Computed values

[GGA-PBEsol] Fe3 Pt1 [#194], (0001) facet, 19.2 Å film: calculated energy band gap = 0.0 eV
[PBEsol+DMFT] B4 Fe1 [#194], (10-10) facet, 7.4 Å film: calculated energy band gap = 0.0 eV; vs expt.: bulk B4 Fe1 (Pnnm): band gap = 0 eV (a metal, no gap)
[GW (G0W0@PBEsol)] Al1 B3 N2 P2 [#8], 2D sheet, 2 layers: calculated energy band gap = 2.8 eV
[HSE] Ca1 Cu1 P2, (100) slab, about 10 Å thick (on the ordered crystal's own axes), with La for the outermost Ca: calculated energy band gap = 0.0 eV